1. plumbous bromide (space group Cmce), +3% isotropic strain within the (001) plane: rev-vdW-DF2 (remark: without LO-TO splitting) highest Γ-point phonon frequency 134 cm⁻¹
2. zinc monoxide, -0.8% isotropic strain within the (0001) plane: SevenNet-l3i5+D3(BJ) (machine-learned potential) (remark: without LO-TO splitting) highest Γ-point phonon frequency 535 cm⁻¹ [measured: ZnO (P63mc): highest zone-centre phonon 552 cm⁻¹ (the silent B1 mode, at 10 K, by inelastic neutron scattering, on a single crystal)]
3. aluminium nitride (space group F-43m), +1.6% isotropic strain within the (001) plane: DFT-PBEsol (remark: without LO-TO splitting) highest Γ-point phonon frequency 644 cm⁻¹ [measured: AlN (F-43m): highest zone-centre phonon 646 cm⁻¹ (film, infrared spectroscopic ellipsometry)]
4. RuPdZnPb (space group P4mm), -1.6% biaxial strain in the (001) plane: DFT-PBEsol (remark: without LO-TO splitting) highest Γ-point phonon frequency 191 cm⁻¹
5. PdRh (space group P4/mmm), uniaxial ε_[110] = -3.6%, ε_⊥ = 0: DFT-PBEsol (remark: without LO-TO splitting) highest Γ-point phonon frequency 254 cm⁻¹
6. ordered Sn0.5Ge0.5O2 (space group Cmmm): DFT-PBE (remark: without LO-TO splitting) highest Γ-point phonon frequency 756 cm⁻¹
7. 4H-zinc monosulfide, -1.5% isotropic strain within the (0001) plane: PBE+D3(BJ) (remark: without LO-TO splitting) highest Γ-point phonon frequency 358 cm⁻¹ [measured: unstrained ZnS (F-43m): highest zone-centre phonon 277 cm⁻¹ (Raman scattering at room temperature)]
8. Th5Sb3 (space group P6_3/mcm): DFT-PBEsol (remark: without LO-TO splitting) highest Γ-point phonon frequency 165 cm⁻¹
9. V2RbO5 (space group Pmmn): SevenNet-l3i5 (machine-learned potential) (remark: without LO-TO splitting) highest Γ-point phonon frequency 997 cm⁻¹
10. ordered Si0.5Ge0.25Sn0.25 (space group P-4m2): DFT-PBEsol (remark: without LO-TO splitting) highest Γ-point phonon frequency 377 cm⁻¹
11. zinc-blende cadmium monosulfide (space group F-43m), +2% [111] uniaxial strain: SevenNet-l3i5 (machine-learned potential) (remark: without LO-TO splitting) highest Γ-point phonon frequency 212 cm⁻¹ [measured: CdS (F-43m): highest zone-centre phonon 246 cm⁻¹ (film, 4.1 nm, 100 K, in situ resonant Raman)]
12. trimagnesium diarsenide (space group Pn-3m), +0.8% isotropic strain within the (001) plane: DFT-PBEsol (remark: without LO-TO splitting) highest Γ-point phonon frequency 355 cm⁻¹
13. VTiO4 (space group I-4m2): CHGNet 0.3.0 (machine-learned potential) (remark: without LO-TO splitting) highest Γ-point phonon frequency 471 cm⁻¹
14. GaAlAsSb (space group R3m): MACE-MPA-0 (machine-learned potential) (remark: without LO-TO splitting) highest Γ-point phonon frequency 330 cm⁻¹
15. Ge3Si (space group P-4m2): DFT-PBEsol (remark: without LO-TO splitting) highest Γ-point phonon frequency 399 cm⁻¹
16. Hf2SrBaO6 (space group Cmmm): MACE-MPA-0 (machine-learned potential) (remark: without LO-TO splitting) highest Γ-point phonon frequency 760 cm⁻¹
17. ordered Al0.5Ga1.5O3 (space group R3): DFT-PBE (remark: without LO-TO splitting) highest Γ-point phonon frequency 664 cm⁻¹
18. Li2S (space group Fm-3m), on the lattice of Li2Se: MACE-MPA-0 (machine-learned potential) (remark: without LO-TO splitting) highest Γ-point phonon frequency 284 cm⁻¹ [measured: unstrained Li2S (Fm-3m): highest zone-centre phonon 373 cm⁻¹ (powder, Raman spectroscopy)]
19. ordered ZnSe0.5Te0.5 (space group P3m1), +0.75% isotropic strain within the (11-20) plane: PET-OMat-S (machine-learned potential) (remark: without LO-TO splitting) highest Γ-point phonon frequency 191 cm⁻¹
20. Sn2PdAgPt4 (space group R3m): PET-OMat-S (machine-learned potential) (remark: without LO-TO splitting) highest Γ-point phonon frequency 156 cm⁻¹
21. ordered Al0.5In1.5O3 (space group Pm): SevenNet-l3i5 (machine-learned potential) (remark: without LO-TO splitting) highest Γ-point phonon frequency 707 cm⁻¹
22. AlBNP (space group P3m1): PW91 (remark: without LO-TO splitting) highest Γ-point phonon frequency 826 cm⁻¹
23. Cr2W2Ta (space group I4/mmm): MACE-MPA-0 (machine-learned potential) (remark: without LO-TO splitting) highest Γ-point phonon frequency 256 cm⁻¹
24. PtVTi2 (space group Fm-3m): PET-OMat-S (machine-learned potential) (remark: without LO-TO splitting) highest Γ-point phonon frequency 240 cm⁻¹
25. NiCoRu2Si8 (space group Cm): PET-OMat-S (machine-learned potential) (remark: without LO-TO splitting) highest Γ-point phonon frequency 398 cm⁻¹
26. TaAl (space group P-6m2): DFT-PBE (remark: without LO-TO splitting) highest Γ-point phonon frequency 326 cm⁻¹
27. sulvanite-type Cu3TaS4 (space group P-43m): DFT-PBEsol (remark: without LO-TO splitting) highest Γ-point phonon frequency 415 cm⁻¹ [measured: Cu3TaS4 (P-43m): highest zone-centre phonon 413 cm⁻¹ (nanostructure, Raman)]
28. D03 Cu3Al (space group Fm-3m): DFT (LDA) (remark: without LO-TO splitting) highest Γ-point phonon frequency 305 cm⁻¹
29. In2Sc3YN6 (space group Cm): MACE-MPA-0 (machine-learned potential) (remark: without LO-TO splitting) highest Γ-point phonon frequency 571 cm⁻¹
30. AlNiFeAg (space group F-43m): PET-OMat-S (machine-learned potential) (remark: without LO-TO splitting) highest Γ-point phonon frequency 264 cm⁻¹
31. ordered AlAs0.5Sb0.5 (space group R3m): revPBE+D3(BJ) (remark: without LO-TO splitting) highest Γ-point phonon frequency 375 cm⁻¹
32. FeMgCaH6 (space group F-43m), +0.75% isotropic strain within the (110) plane: SevenNet-0 (machine-learned potential) (remark: without LO-TO splitting) highest Γ-point phonon frequency 2008 cm⁻¹